rhombohedral Bi3SbSe3Te3 [R3m] was studied in GFN1-xTB (tight binding) (remark: without LO-TO splitting), where its maximum zone-center phonon frequency (no LO-TO splitting) equals 229 cm^-1.
In the lab, unstrained VS2 (P-3m1) shows a highest zone-centre phonon of 390 cm⁻¹ (powder, 5 K, far-infrared absorption in a CsI pellet). 1T-vanadium disulfide (under uniaxial strain of +2.4% in the [11-20] direction, other dimensions fixed) was studied in rVV10 (remark: without LO-TO splitting), where its maximum zone-center phonon frequency (no LO-TO splitting) equals 382 cm^-1.
HfRhBi [F-43m] (on the lattice of HfRhSb) was studied in LDA (remark: without LO-TO splitting), where its maximum zone-center phonon frequency (no LO-TO splitting) equals 215 cm^-1.
Within GGA-PBEsol, trigonal V2CN [P3m1] (same cell size and shape as Ta2CN) (remark: without LO-TO splitting) is found to have a maximum zone-center phonon frequency (no LO-TO splitting) of 444 cm^-1.
As measured, Si0.5Ge0.5 (diamond-type random alloy, Fd-3m) has a highest zone-centre phonon of 490 cm⁻¹ (film, 300 K, Raman scattering). Within GGA-PBEsol, hexagonal ordered Si0.5Ge0.5 [P63mc] (remark: without LO-TO splitting) is found to have a maximum zone-center phonon frequency (no LO-TO splitting) of 406 cm^-1.
Within PET-MAD-S 1.6 (machine-learned potential), monoclinic ordered Ta0.5Nb0.5Pt [C2/m] (biaxially strained by +2.4% in the (001) plane, cell otherwise fixed) (remark: without LO-TO splitting) is found to have a maximum zone-center phonon frequency (no LO-TO splitting) of 224 cm^-1.
Within SevenNet-0 (machine-learned potential), cubic Ta2WCo [Fm-3m] (remark: without LO-TO splitting) is found to have a maximum zone-center phonon frequency (no LO-TO splitting) of 119 cm^-1.
Within PET-OMat-S (machine-learned potential), orthorhombic HfTi2N2 [Immm] (at p = 5 GPa) (remark: without LO-TO splitting) is found to have a maximum zone-center phonon frequency (no LO-TO splitting) of 610 cm^-1.
monoclinic HfMoSn2S8 [C2/m] (at p = 1 GPa) was studied in GGA-PBEsol (remark: without LO-TO splitting), where its maximum zone-center phonon frequency (no LO-TO splitting) equals 339 cm^-1.
Within r²SCAN, cubic Cs2KRuH6 [Fm-3m] (remark: doubtful: the run may have ended in a false, metastable or unconverged electronic or spin state; without LO-TO splitting) is found to have a maximum zone-center phonon frequency (no LO-TO splitting) of 1956 cm^-1.
Experimentally, CaF2 (fluorite, Fm-3m) has a highest zone-centre phonon of 323 cm⁻¹ (single crystal, 300 K, Raman spectroscopy). orthorhombic calcium fluoride [Pnnm] was studied in GGA-PBEsol (remark: without LO-TO splitting), where its maximum zone-center phonon frequency (no LO-TO splitting) equals 428 cm^-1.
Within LDA, tetragonal AgBiOSe [P4/nmm] (remark: without LO-TO splitting) is found to have a maximum zone-center phonon frequency (no LO-TO splitting) of 417 cm^-1.